First-principles data

With r2SCAN, we obtain for Ni1 Ru2 Sn1 (P4/mmm) a mean atomic volume of 14 Å3/atom.
With r²SCAN+rVV10, we obtain for gamma-MoNi3 (+2.4% biaxial strain in the (010) plane) a mean atomic volume of 12 Å3/atom. Experiment gives unstrained MoNi3 (Pmmn) a volume of 11.90 Å³/atom (diffraction).
With LDA, we obtain for Ir7 Ti1 (Fm-3m) a mean atomic volume of 14 Å3/atom.
With SevenNet-0 (machine-learned potential), we obtain for Ag7 Pb1 (Fm-3m) a mean atomic volume of 19 Å3/atom.
Calculations on S1 Se3 Sn5 Te1 (I4mm) (at 0.5 GPa) with PBEsol yield a mean atomic volume of 27 Å3/atom.
With PET-MAD-S 1.6 (machine-learned potential), we obtain for Pb4 S1 Se2 Te1 (P4mm) a mean atomic volume of 31 Å3/atom.
Calculations on As2 Ba3 In2 P2 (Cm) with r2SCAN yield a mean atomic volume of 31 Å3/atom.
Calculations on Co1 Fe5 Rh2 (P4/mmm) with MACE-MPA-0 (machine-learned potential) yield a mean atomic volume of 13 Å3/atom.
Calculations on Hf3 Pt1 S4 Te4 (P2/m) with rev-vdW-DF2 yield a mean atomic volume of 26 Å3/atom.
With PBEsol, we obtain for Co1 Cu5 Ni1 Ru3 (P4mm) (at 8 GPa) a mean atomic volume of 12 Å3/atom.
Calculations on La8Pd2Se2S3O (C2/m) with SevenNet-0 (machine-learned potential) yield a mean atomic volume of 26 Å3/atom.
With r2SCAN, we obtain for eta-Cu2In (P63/mmc) a mean atomic volume of 15 Å3/atom.
With PET-OMat-S+D3(BJ) (machine-learned potential), we obtain for C4H5N3O2 (P1) a mean atomic volume of 9 Å3/atom. As measured, it has a volume of 9.69 Å³/atom (105 K, diffraction).
Calculations on tetradymite-type Sb2SeTe2 (-2% biaxial strain in the (11-20) plane) with r²SCAN+D3(BJ) yield a mean atomic volume of 30 Å3/atom. In the lab, unstrained Sb2SeTe2 (R-3m) shows a volume of 30.32 Å³/atom (302 K, diffraction).
Calculations on Nb1 W7 (P4/mmm) with r²SCAN+SOC yield a mean atomic volume of 16 Å3/atom.
With SevenNet-l3i5 (machine-learned potential), we obtain for Cd1 O5 Zn4 (Immm) (+4.5% uniaxial strain along [010]) a mean atomic volume of 11 Å3/atom.
With rSCAN, we obtain for Ga2Al3P5 (Cm) (-1.5% uniaxial strain along [100]) a mean atomic volume of 20 Å3/atom.
With HSE06, we obtain for Mg4 S1 Se3 (Amm2) a mean atomic volume of 25 Å3/atom.
Calculations on C14H8Fe2N6O4S4 (P-1) (at 8 GPa) with r²SCAN+D3(BJ) yield a mean atomic volume of 10 Å3/atom. When C14H8Fe2N6O4S4 (P-1) at ambient pressure is measured, the volume is 12.81 Å³/atom (273 K, diffraction).
Calculations on W2Mo2S5Te3 (P3m1) with r²SCAN+D3(BJ) yield a mean atomic volume of 20 Å3/atom.
With SevenNet-l3i5 (machine-learned potential), we obtain for Nb1 Ni2 Ti1 Zn2 (P-3m1) (+1.5% biaxial strain in the (0001) plane) a mean atomic volume of 14 Å3/atom.
Calculations on Cl3 F1 K2 V1 (Immm) (spins alternating (001) planes) with r2SCAN yield a mean atomic volume of 23 Å3/atom.
Calculations on Al1 Mo5 W4 (P4/mmm) with EAM (force field) yield a mean atomic volume of 16 Å3/atom.
With PET-OMAD-S (machine-learned potential), we obtain for C1 Ge5 (Fmmm) a mean atomic volume of 20 Å3/atom.
With PBEsol, we obtain for wurtzite CdS (-0.5% uniaxial strain along [1-100]) a mean atomic volume of 25 Å3/atom. When unstrained CdS (P63mc) is measured, the volume is 25.12 Å³/atom (diffraction).
With GFN1-xTB (tight binding), we obtain for Si5Ge6C (Pm) a mean atomic volume of 21 Å3/atom.
Calculations on Ga1 Se1 Te1 Tl1 (R3m) with HSE06+D3(BJ) yield a mean atomic volume of 29 Å3/atom.
With r2SCAN, we obtain for Cr1 O12 W3 (Cm) (at 10 GPa) a mean atomic volume of 13 Å3/atom.
With PBEsol, we obtain for PtInGa (P4/nmm) a mean atomic volume of 19 Å3/atom.
With PBEsol, we obtain for Mn1 Ni3 Pt2 (Pmmm) (at 8 GPa) a mean atomic volume of 12 Å3/atom.
Calculations on Cu4 Ir1 W1 (F-43m) with PET-OMAD-S (machine-learned potential) yield a mean atomic volume of 12 Å3/atom.
With PBEsol, we obtain for As1 Ga2 In4 P5 (P3m1) a mean atomic volume of 24 Å3/atom.